Computed values

Hf2ZrTiO8 (I-42m), neutral O interstitial, 24-atom cell, from the pure elements
functional: DFT-LDA
remark: doubtful: it includes the strain energy of another functional's geometry
defect formation energy: 0.9 eV

TiTaO4 (P21/c)
functional: HSE06 hybrid DFT
largest spin moment on one atom: 0.676 μB

Pt5S2Se8 (C2/m)
functional: optB88-vdW
volume: 21 Å³/atom

hexagonal Mn3Sn (P63/mmc)
functional: DFT-LDA
density of states within about 0.4 eV of the Fermi level: 0.976 states/eV per atom
spin polarisation near the Fermi level: -41.00 %
largest spin moment on one atom: 3.604 μB
expt.: ordered moment 2.54 μB (single crystal, for Mn, single-crystal neutron diffraction at 300 K)

Hf2Ta3C5 (hafnium tantalum carbide) (Immm), neutral vacancy on the tantalum sublattice (V_Ta) (site 2 of 2), 30-atom simulation cell, with respect to the elemental phases
functional: PET-MAD-S 1.6 (machine-learned potential)
defect formation energy: 5.3 eV

CuAl2-type Ta2Ni(101) surface, film 9.6 angstroms in thickness
functional: GGA-PBE
work function: 4.3 eV

YPb2TaO6 (yttrium lead tantalum oxide) (Amm2), (010) slab, film 6.2 angstroms in thickness
functional: GGA-PBE
calculated smallest direct gap: 3.308 eV

Mg4SnSiO8 (F-43m)
functional: r²SCAN+D3(BJ)-ATM
remark: doubtful
hole mass (harmonic mean over directions): 3.517 m_e

monoclinic indium monoselenide (C2/m), ultrathin sheet, thickness 1 layer
functional: rev-vdW-DF2
ionization energy: 5.6 eV

ZrWTe8 (P422)
functional: GGA-PBE
lowest optical phonon at the zone centre (negative if imaginary): 51.99 cm⁻¹

α-Sr2CrO4(001) surface, film 19.1 angstroms in thickness
functional: WC
net moment: 0.3 μB/atom

Hf3S4Se2, sulfur-site bromine (Br_S) (site 1 of 2) in a sheet, 12.5% Br-doped
functional: GGA-PBEsol
remark: doubtful
work function: 4.9 eV

GeZrO4(100) surface (Cmmm), film 9.9 angstroms in thickness
functional: HSE06@PBE
electron affinity: 6.6 eV

ThB6 (thorium hexaboride) (Pm-3m), thorium-site zirconium (Zr_Th), 1/4 substitution
functional: LAK
density of states within about 0.4 eV of the Fermi level: 0.232 states/eV per atom

Zn4GeSiO8 (I-4), neutral silicon self-interstitial (Si_i), calculated in a cell of 28 atoms
functional: HSE06@PBE
calculated widest gap near the Fermi level: 3.277 eV
calculated gap between filled and empty levels: 3.277 eV

LaSO(110) surface (Cmce), film 5.4 angstroms in thickness
functional: MACE-MPA-0+D3(BJ) (machine-learned potential)
surface energy: 1.2 J/m2